Calculations on cubic O3SiSn [No. 221] with DFT-PBE yield an average volume per atom of 10.2 Å^3/atom.

With MS2, we obtain for Si7C [P-43m] (-4.5% biaxial strain in the (001) plane, other dimensions held) a calculated band gap of 0.00 eV.

Calculations on Hf2Nb3C5 [R-3m] with DFT-PBEsol yield an average volume per atom of 11.4 Å^3/atom.

With SCAN, we obtain for a nanosheet of WS2 (tungsten disulfide) (biaxial in-plane strain ε = +1.5%) an energy relative to the unstrained structure of 7.192 meV atom⁻¹ and a mean in-plane stress (σ_xx + σ_yy)/2 (negative in compression) of 2.685 N/m.

With WC, we obtain for rhombohedral In3N7Sc4 [No. 160] a reciprocal of the direction-averaged inverse hole effective mass of 0.426 m_e.

With PET-MAD-S 1.6 (machine-learned potential), we obtain for orthorhombic Ge7Si [No. 38] (+1% axial strain in the [010] direction) (remark: without LO-TO splitting) a highest Γ-point phonon frequency of 378 cm^-1.

With PBE0@PBE, we obtain for orthorhombic MgPbS3Zn [No. 44] (under 6 GPa pressure) a calculated lowest direct band-gap energy E_dir of 2.751 eV.

With GW (G₀W₀@PBEsol), we obtain for trigonal Mg3Sb2 (magnesium antimonide) [No. 164] a calculated band gap of 0.56 eV. In the lab, it shows a band gap of 0.82 eV (α, 298 K).

With vdW-DF-cx, we obtain for monoclinic PtTe4V [No. 10] (remark: doubtful: it includes the strain energy of another functional's geometry) an E_form of -0.25 eV atom⁻¹.

With DFT-r2SCAN, we obtain for C14 Os2Y an average volume per atom of 17.9 Å^3/atom.

With DFT-PBEsol, we obtain for LiAuSb [P4/nmm] a D(E) averaged from about 0.4 eV below to about 0.4 eV above E_F of 0.450 states/eV per atom.

Calculations on perovskite gadolinium scandate (under uniaxial strain of +1.6% in the [010] direction, other dimensions fixed) with rigid-ion Morse (force field) yield an energy relative to the unstrained structure of 2.366 meV atom⁻¹ and a tension-positive uniaxial stress of 3.611 GPa.

With DFT-PBE, we obtain for orthorhombic Ga2SnV9 [No. 47] an E_form of -0.13 eV atom⁻¹.

Calculations on wurtzite ZnO [P63mc] with PW91 yield a lowest zone-center optical phonon frequency (negative if imaginary) of 106.5 cm^-1.

With DFT-PBEsol, we obtain for trigonal AlGaInP3 [No. 156] (remark: doubtful) an ε_∞ (isotropic average) of 10.07 and a long-wavelength index of refraction (isotropic average) of 3.174.

With PBE+D3, we obtain for rhombohedral AgBiS2 (silver bismuth sulfide) [No. 166] an average volume per atom of 22.0 Å^3/atom. Experiment gives AgBiS2 (P-3m1) a volume of 22.79 Å³/atom (diffraction).